First-principles data

| Formula | Symmetry | System | Functional | Remark | Result | experiment |
|---|---|---|---|---|---|---|
| Ag2Cu7 intermetallic | P-31m, no. 162 | - | DFT (r2SCAN) | - | cell volume per atom 12.9 Å3/atom | - |
| coesite (silica) | - | under biaxial strain of +1.6% in the (010) plane | DFT (PBEsol) | - | cell volume per atom 11.9 Å3/atom | unstrained SiO2 (C2/c): volume 11.39 Å³/atom (diffraction) |
| Li3NbS2Se2 | Cmm2 | - | PBEsol+DMFT | - | maximum long-time d-shell magnetic moment in the paramagnetic phase 0.026 μB; largest instantaneous d-shell moment m_inst 1.661 μB | - |
| Ru2Ni intermetallic | C2/m, no. 12 | - | SevenNet-0 (machine-learned potential) | without LO-TO splitting | highest optical phonon frequency at Γ 231 1/cm | - |
| Co2Al3Ni3 intermetallic | Pm, no. 6 | lattice fixed to that of Co2Pd3Ni3 | DFT (r2SCAN) | - | density of electronic states g(E) within roughly 0.2 eV on either side of the Fermi level 0.514 states/eV per atom; electron spin polarization in an energy window around E_F -34.94 %; largest single-site spin moment (m_max) 1.733 μB | - |
| B5AlN4As2 | R3, no. 146 | - | GFN1-xTB (tight binding) | - | calculated VBM–CBM gap 1.38 eV | - |
| Nb3Ru4Ti intermetallic | I4/mmm, no. 139 | - | PET-OMat-S (machine-learned potential) | - | C44 69.37 GPa; Poisson's ratio from the Hill-averaged bulk and shear moduli 0.353; longitudinal acoustic velocity (polycrystalline average) 5.726 km/s; v_t (polycrystal) 2.727 km/s; θ_D from the mean sound velocity 364.1 K | - |
| Mg2CrTaN4 (magnesium chromium tantalum nitride) | P2/m, no. 10 | - | DFT (PBEsol) | - | θ_D from the mean sound velocity 725.8 K | - |
| Ti3V2N4 (titanium vanadium nitride) | C2/m, no. 12 | 12 GPa | HISS | - | density of electronic states g(E) within roughly 0.2 eV on either side of the Fermi level 0.139 states/eV per atom | - |
| HgGeSe | Pmn21, no. 31 | - | DFT (r2SCAN) | doubtful: it relaxed to a cell whose proportions differ from the given one's by over 8%; without LO-TO splitting | highest optical phonon frequency at Γ 229 1/cm | - |
| NaCl3 (sodium trichloride) | R-3m, no. 166 | uniaxially strained by +1% along [1-100], zero transverse strain | vdW-DF-cx | - | effective mass of electrons 0.73 m_e | - |
| HgS (mercury sulfide) | P63/mmc, no. 194 | - | r2SCAN+D3(BJ) | - | crystallographic density D_x 9.064 g/cm³; average nearest-neighbour interatomic distance 2.774 Å; a-axis lattice constant 3.857 Å; lattice constant c 6.615 Å; smallest separation between any mercury atom and another atom 2.774 Å | HgS (trigonal, red, P3121): density 8.1 g/cm³ (293 K) |
| In2AlN2P | P3m1 | - | DFT (PBEsol) | - | cell volume per atom 16.7 Å3/atom | - |
| YTaPb intermetallic | P4/nmm, no. 129 | lattice fixed to that of YTaGe | DFT (r2SCAN) | - | density of electronic states g(E) within roughly 0.2 eV on either side of the Fermi level 0.793 states/eV per atom | - |
| CrMn2Pt intermetallic | Fm-3m, no. 225 | - | DFT (r2SCAN) | doubtful: the run may have ended in a false, metastable or unconverged electronic or spin state | ΔE_f -0.11 eV/atom | - |
| C2N4O4Te3 | C2/c, no. 15 | uniaxially strained by +2.4% along [010], zero transverse strain | rVV10 | - | calculated VBM–CBM gap 0.37 eV | - |
| MnFe intermetallic | Pmma, no. 51 | - | PET-OMat-S (machine-learned potential) | - | cell volume per atom 10.4 Å3/atom | - |
| Mg4ZnSeTe4 | Cm, no. 8 | +2.25% biaxial strain parallel to (001), zero out-of-plane strain | DFT (PBEsol) | - | strain energy per atom 8.281 meV per atom; mean biaxial stress (tension positive) 1.865 GPa | - |
| ZrMo3S7Te | P3m1 | - | r2SCAN+D3(BJ) | - | a-axis lattice constant 3.308 Å; lattice constant c 25.00 Å; crystallographic density D_x 5.122 g/cm³; average nearest-neighbour interatomic distance 2.473 Å | - |
| PtSeO4 | Cmcm, no. 63 | - | DFT (r2SCAN) | doubtful | directional harmonic mean hole mass ⟨1/m_h*⟩⁻¹ 2.477 m_e | - |
| Hf4TaN4 | I4/m | - | PET-MAD-S 1.6 (machine-learned potential) | - | ΔE_f -1.65 eV/atom | - |
| MgIn2SnO6 (magnesium indium tin oxide) | P-3m1, no. 164 | lattice fixed to that of MgGa2SnO6 | GW (G0W0@HSE06) | - | calculated VBM–CBM gap 3.10 eV | - |
| Mg3TiRh4 intermetallic | P4/mmm, no. 123 | +3.6% axial strain in the [001] direction | N12-SX | - | calculated VBM–CBM gap 0.00 eV | - |
| ScNiBi2 intermetallic | P4/nmm, no. 129 | - | DFT (PBEsol) | - | density of electronic states g(E) within roughly 0.2 eV on either side of the Fermi level 0.635 states/eV per atom | - |